Simulation summary

Q: What does hybrid DFT (HSE06) give for ZnScRbPo$_{3}$ (space group Cmcm)?
A: The computed band gap is 1.33 eV.

Task: estimate the hybrid DFT (HSE06) result for BiS2 (space group C2/m).
Answer: computed band gap 1.71 eV
As measured, it has an optical gap of 1.1 eV (at an unstated temperature, by UV-Vis-NIR spectroscopy).

Task: estimate the r2SCAN+rVV10 result for BiNaK$_{2}$ (space group Fm-3m).
Answer: computed band gap 0.23 eV

Q: What does DFT (r2SCAN) give for HfMg$_{2}$Li$_{2}$TeSe$_{4}$ (space group C2/m)?
A: The computed band gap is 1.57 eV.